First-principles data

r2SCAN+rVV10 run on LiInTeSe [I2_12_12_1] finished: atomic volume = 29.1 Å³/atom
DFT-r2SCAN run on Zn3Al2Te6 [C2] finished: atomic volume = 30.1 Å³/atom
r2SCAN+rVV10 run on Tl2Hf(BO3)2 [R-3m] finished: atomic volume = 13.8 Å³/atom
DFT-HSE06 run on InAsTe3 [P21/m] finished: atomic volume = 31.1 Å³/atom
r2SCAN+rVV10 run on Mg3SeS2 [P-3m1] finished: atomic volume = 18.3 Å³/atom
r2SCAN+rVV10 run on BaLaAuS3 [Cmcm] finished: atomic volume = 25.6 Å³/atom
DFT-r2SCAN run on β-PdZn [P4/mmm] finished: atomic volume = 13.9 Å³/atom; vs measured: volume 14.06 Å³/atom (diffraction)
r2SCAN+rVV10 run on Y4Cu2AuSb8 [I-42m] finished: atomic volume = 24.1 Å³/atom
r2SCAN+U+rVV10 run on ditungsten pentoxide [P2/m] finished: atomic volume = 13.4 Å³/atom
r2SCAN+rVV10 run on AuB26N27 [Cm] finished: atomic volume = 9.3 Å³/atom
DFT-PBEsol run on Ti4Zn2O [C2/m] finished: atomic volume = 13.8 Å³/atom
DFT-r2SCAN run on TmPd5Si [P4/mmm] finished: atomic volume = 16.0 Å³/atom